Computed values

We ran r2SCAN+rVV10 on Y3Ga8 in Immm (constrained to the Ca3Ga8 lattice) and found that its DOS near E_F (about ±0.4 eV) is 0.286 states/eV per atom.
In the lab, CoPt (P4/mmm) shows a net moment of 1.2 μB/atom. We ran DFT-PBEsol on L10 CoPt and found that its net spin moment is 1.1 μ_B/atom.
We ran MACE-MPA-0 (machine-learned potential) on anhydrite (CaSO4) (uniaxially strained by -0.8% along [100]) and found that its E_strained − E_unstrained is 0.264 meV per atom and its σ_uniaxial (tensile > 0) is -0.814 GPa.
We ran PET-OMat-S (machine-learned potential) on TaMo3CN in Cm (+1.5% (001) biaxial strain) and found that its E_strained − E_unstrained is 6.158 meV per atom and its average in-plane stress (tensile positive) is 4.902 GPa.
When Na2ZnMnF7 in Imma is calculated with PBE+U, the net spin moment is 0.4 μ_B/atom.
When ordered Sc0.5In0.5N in C2/m is calculated with DFT-PBE, the cell volume per atom is 12 Å³ per atom.
We ran MACE-MPA-0 (machine-learned potential) on Zr2TiN3 in P-3m1 and found that its cell volume per atom is 11 Å³ per atom.
When Sn3In2O6 in I4/mmm (constrained to the Pb3In2O6 lattice) is calculated with DFT-r2SCAN, the mean NN distance is 2.156 angstrom and the mean radius of the first coordination shell around the tin site is 2.534 angstrom.
When In3GaSe3S in P3m1 (-1% (0001) biaxial strain) is calculated with PBE+D3(BJ), the electron band mass is 0.10 m_0.
When PrNbNi11 in Imm2 is calculated with DFT-PBE (remark: 4f levels left out), the calculated E_CBM − E_VBM over the mesh k-points only (may exceed the true E_g, taken as 0 if below 0.1 eV) is 0.00 eV.
When CdZnTe2 in P3m1 is calculated with DFT-PBEsol, the electron band mass is 0.07 m_0.
Experiment gives CsO2 (I4/mmm) a = 6.28 Å (tetragonal, powder X-ray diffraction) and a density of 3.77 g/cm³ (292 K, pycnometry in toluene). When tetragonal CsO2 is calculated with DFT-PBE, the length of lattice vector a is 4.463 angstrom, the unit-cell edge length c is 7.350 angstrom, the density is 3.740 g/cm3, the mean NN distance is 1.901 angstrom, the smallest first-neighbour distance of cesium is 2.999 angstrom and the distance from Cs to its farthest first-shell neighbor is 3.228 angstrom.
When CsKF2 in P4/mmm (on the lattice of CsRbF2) is calculated with PET-MAD-S 1.6 (machine-learned potential), the lowest Γ-point phonon frequency excluding acoustic modes (imaginary reported as negative) is -57.23 cm^-1.
We ran revTPSS on NbTi3Si4 in Pmmm and found that its calculated band gap is 0.0 eV.
When Mg4GeSiO8 in P3m1 is calculated with DFT-PBE, the calculated band gap is 3.8 eV.
When ordered CdSe0.5S0.5 in Pmn2_1 (+0.5% (001) biaxial strain) is calculated with MACE-MPA-0 (machine-learned potential), the E_strained − E_unstrained is 0.149 meV per atom and the average in-plane stress (tensile positive) is 0.168 GPa.